We ran r2SCAN+rVV10 on GaGe2AsTe6 (R3) and found that its formation energy is -0.10 eV per atom.
We ran r2SCAN+rVV10 on Be<sub>3</sub>GaAsTe<sub>3</sub> (P3m1, no. 156) and found that its formation energy is -0.44 eV per atom.
We ran r2SCAN+rVV10 on Ag<sub>3</sub>AuGa<sub>4</sub>Te<sub>8</sub> (Pc, no. 7) and found that its formation energy is -0.28 eV per atom.
Measurements on K2NiF6 (Fm-3m) find a formation enthalpy of -1963 kJ/mol (at 298 K, by solution calorimetry). We ran DFT (r2SCAN) on K2NiF6 (P-3m1) and found that its formation energy is -2.50 eV per atom.
When In<sub>16</sub>O<sub>17</sub> (Cm, no. 8) is calculated with r2SCANh, the formation energy is -1.55 eV per atom.
We ran DFT (r2SCAN) on AlBO<sub>3</sub> (Cmcm, no. 63) and found that its formation energy is -2.91 eV per atom.
When CaLaPt (P4/mmm, no. 123) is calculated with DFT (r2SCAN), the formation energy is -0.88 eV per atom.
We ran r2SCAN+rVV10 on AuScO<sub>2</sub> (R-3m, no. 166) and found that its formation energy is -2.46 eV per atom.
When Fe<sub>4</sub>Pd<sub>3</sub>Au (I4/mmm, no. 139) is calculated with DFT (r2SCAN), the formation energy is -0.07 eV per atom.
We ran r2SCAN+rVV10 on MgAlAsSe (R3m, no. 160) and found that its formation energy is -0.99 eV per atom.
When RbKZrTe3 (C2/m) is calculated with r2SCAN+rVV10, the formation energy is -1.21 eV per atom.
When MgNb<sub>2</sub>Si<sub>2</sub> (P4/mbm, no. 127) is calculated with DFT (r2SCAN), the formation energy is -0.48 eV per atom.
When CuSc6N4 (I4/mmm) is calculated with DFT (r2SCAN), the formation energy is -1.61 eV per atom.
We ran DFT-PBEsol on MgTi<sub>6</sub>In (Fm-3m, no. 225) and found that its formation energy is 0.00 eV per atom.
We ran DFT (r2SCAN) on Mg<sub>2</sub>Pt<sub>3</sub>O<sub>8</sub> (R3m, no. 160) and found that its formation energy is -1.31 eV per atom.
We ran r2SCAN+rVV10 on In5Sn2Bi5 (C2/m) and found that its formation energy is 0.09 eV per atom.